| Compound | Method | mh* (harmonic average over directions) [m₀] | expt. |
|---|---|---|---|
| hexagonal cadmium telluride | WC | 0.164 | CdTe (F-43m): hole mass = 0.72 mₑ (of the heavy hole) |